DFT results

r2SCAN meta-GGA predicts that rock-salt barium monosulfide [Fm-3m, cubic] has a computed band gap of 2.5 eV. Measurements on it find a band gap of 3.81 eV (NaCl structure, 2 K, indirect, X-Gamma).

SevenNet-0 (machine-learned potential) gives trigonal Al3 N1 P2 [P3m1, trigonal] a shear modulus (Hill average) of 37.00 GPa, a Young's modulus (Hill average) of 99.31 GPa, an elastic constant C11 of 141.2 GPa, an elastic constant C12 of 77.13 GPa, an elastic constant C13 of 76.64 GPa and an elastic constant C33 of 217.2 GPa.

PET-MAD-S 1.6 (machine-learned potential) gives MgGeN2 [R3m] (-1.2% biaxial strain in the (0001) plane) an energy relative to the unstrained cell of 3.558 meV/atom and a mean in-plane stress, positive in tension of -4.147 GPa.

r2SCAN meta-GGA predicts that cristobalite-like boron orthophosphate has a volume of 11 Å³ per atom. As measured, it has a volume of 10.38 Å³/atom (diffraction).